Simulation summary

We ran AM05 on ordered HgAs1.25P0.75 (P1) and found that its mean atomic volume is 25.7 Å^3/atom.
When Ca3AuN (Pm-3m) (-2.4% uniaxial strain along [001]) is calculated with HSE06 hybrid DFT, the mean atomic volume is 22.3 Å^3/atom. Experiment gives unstrained Ca3AuN (Pm-3m) a volume of 22.42 Å³/atom (diffraction).
When TaAu (Cmme) (at 10 GPa) is calculated with r²SCAN+SOC, the mean atomic volume is 16.7 Å^3/atom.
We ran r2SCAN meta-GGA on Ca2Pd3Si (R-3m) ((11-20) plane strained biaxially by -1%) and found that its mean atomic volume is 17.9 Å^3/atom.
When SrPd2SnP (I4mm) is calculated with r²SCAN+SOC, the mean atomic volume is 20.6 Å^3/atom.
When TaIrCo4 (F-43m) is calculated with HSE06 hybrid DFT, the mean atomic volume is 12.7 Å^3/atom.
When Mg2LaAg2 (I4/mmm) is calculated with HSE03, the mean atomic volume is 24.3 Å^3/atom.
When β-Ag2CdI4 (I-42m) ((100) plane strained biaxially by -2.4%) is calculated with DFT (PBEsol), the mean atomic volume is 35.5 Å^3/atom.
When CuSn (P6/mmm) is calculated with HSE06 hybrid DFT, the mean atomic volume is 19.5 Å^3/atom. Experiment gives CuSn (P63/mmc) a volume of 19.33 Å³/atom (diffraction).
We ran HSE06 hybrid DFT on Ti3Pt5 (P4/mmm) and found that its mean atomic volume is 15.5 Å^3/atom. In experiments on Ti3Pt5 (Ibam), the volume is 15.21 Å³/atom (diffraction).
When monoclinic BaBiO3 (C2/m) ((001) plane strained biaxially by +1%) is calculated with HSE12s, the mean atomic volume is 16.4 Å^3/atom. In experiments on unstrained BaBiO3 (C2/m), the volume is 16.42 Å³/atom (diffraction).
We ran DFT (PBEsol) on MgAl2Se2S2 (P2) and found that its mean atomic volume is 23.1 Å^3/atom.
We ran DFT-LDA on Y2Se2Te (Immm) and found that its mean atomic volume is 29.8 Å^3/atom.
We ran DFT (PBEsol) on NbZr2CN2 (Imm2) and found that its mean atomic volume is 11.6 Å^3/atom.
We ran r2SCAN meta-GGA on Mo2WRuCN (C2) and found that its mean atomic volume is 12.0 Å^3/atom.
We ran r²SCAN+D3(BJ) on Nowotny–Juza LiCdP and found that its mean atomic volume is 18.5 Å^3/atom.